Simulation summary

Zr3Pd4As4 in I-42m by PET-MAD-S 1.6 (machine-learned potential) -> atomic volume 19.7 Å³/atom
Al3AuZr2 in R-3m by r2SCAN -> power reflection coefficient at 589 nm 50.85 %, RI at 589 nm 3.389, k (589 nm) 2.884, RI at 193 nm 1.390, k (193 nm) 2.756
Co2Ga2HfIr2Ti in P-4m2 by PET-OMat-S (machine-learned potential) -> elastic stiffness coefficient c44 95.68 GPa, Poisson's ratio ν_H in the Hill approximation 0.372, isotropic aggregate V_P 4.571 km/s, speed of sound (shear waves, polycrystal) 2.064 km/s, Θ_D (elastic) 284.9 K
Pt6In2SnSb in P-6m2 by GAM -> atomic volume 19.9 Å³/atom
H4I4SeTe3Zr4 in R3m by HSE06 -> calculated band gap 1.89 eV
FHfN in R-3m by HSE06 (remark: doubtful: two programs disagree under PBEsol) -> crystallographic density D_x 10.12 g cm⁻³
Ca2CdMgP4Sr2 in Cm, uniaxially strained by +2% along [100], zero transverse strain by r2SCAN -> electron effective mass 0.38 m₀
rock-salt CoO, (110) in-plane biaxial strain of +1.6%, no out-of-plane cell relaxation by PBEsol (remark: not the ground state) -> net magnetization 1.41 Bohr magnetons per atom
MoSe8Ti2Zr in C2/m, +1.5% isotropic strain within the (100) plane by r²SCAN+rVV10 -> maximum distance from Se to its first-shell neighbors 2.672 Å, strain along the (100) plane normal -1.353 %
AgBa4Li3Pd4Zn4 in R3m by AM05 -> average DOS within approximately ±0.4 eV of the Fermi level 0.524 states/eV per atom
F4HK5 in R-3m by PET-MAD-S 1.6 (machine-learned potential) -> bulk modulus B 29 GPa
tetragonal OPb by r²SCAN+rVV10 -> atomic volume 19.8 Å³/atom; vs measured: volume = 19.84 Å³/atom (diffraction)